Within BLYP, CTGS (Ca3Ga3O14Si2Ta) is found to have a volume of 13 Å³ per atom. Experimentally, it has a volume of 12.35 Å³/atom (diffraction).
CrO2Pd delafossite was studied in PBE+D3, where its elastic constant C33 equals 512 GPa, its elastic constant C44 equals 48.3 GPa and its elastic constant C66 equals 61.1 GPa.
Within revPBE, half-Heusler NiSnTi is found to have a calculated band gap of 0.5 eV.
Within DFT (r2SCAN), CaTe2O5 [P21/c] is found to have a static dielectric constant of 13. In the lab, CaTe2O5 (phase not stated) shows a static permittivity of 19.3 (ceramic, at 10 GHz).
Within B3LYP, lacunar spinel GaMo4S8 [F-43m] is found to have a volume of 19 Å³ per atom. Measurements on it find a volume of 17.77 Å³/atom (diffraction).
kyawthuite (BiO4Sb) was studied in vdW-DF2, where its volume equals 15 Å³ per atom. Experimentally, it has a volume of 12.86 Å³/atom (293 K, diffraction).
full-Heusler Ni2SnTi was studied in B3LYP, where its net magnetic moment equals 0.0 μB per atom.
cubic BaF2 was studied in r²SCAN+D3, where its bulk modulus equals 63 GPa. Experimentally, BaF2 (Fm-3m) has a bulk modulus of 58.38 GPa (fluorite, single crystal, 298 K, adiabatic, from single-crystal constants, ultrasonic pulse).
Within LAK, SmBiW2O9 (samarium bismuth tungsten oxide) [Pnma] is found to have a formation energy of -2.6 eV per atom.
rhodochrosite (MnCO3) [R-3c] was studied in rev-vdW-DF2 (remark: in its own antiferromagnetic order), where its net magnetic moment equals 0.0 μB per atom.
Within rVV10, YB6 (yttrium boride) [Pm-3m] is found to have a volume of 10 Å³ per atom.
rock-salt KCl [Fm-3m] was studied in r²SCAN+rVV10, where its electronic permittivity equals 2.29. In the lab, KCl (Fm-3m) shows an electronic permittivity of 2.13 (NaCl structure, square of refractive index).
ClLiO4 [Pnma] was studied in r²SCAN+rVV10, where its formation energy equals -0.7 eV per atom. When it is measured, the formation enthalpy is -381 kJ/mol (298.15 K).
Nb5Ga3 intermetallic [I4/mcm] was studied in DFT (PBE), where its lattice constant a equals 10.355 Å and its lattice constant c equals 5.079 Å. In the lab, it shows a = 10.32, c = 5.06 Å (W5Si3 type).
Within DFT (PBE), bixbyite In2O3 [Ia-3] (remark: of the electrons alone, at long wavelengths) is found to have a refractive index of 2.24 and a birefringence of 0.000. Experimentally, it has a refractive index of 2.08 (cubic, Tl2O3 type, at 589.3 nm).
Within r²SCAN0, rocksalt MgO is found to have a highest phonon at Γ with LO-TO splitting of 747 cm⁻¹ and a LO phonon at Γ of 747 cm⁻¹. Experimentally, MgO (Fm-3m) has a zone-centre LO phonon of 718 cm⁻¹ (cubic, 298 K).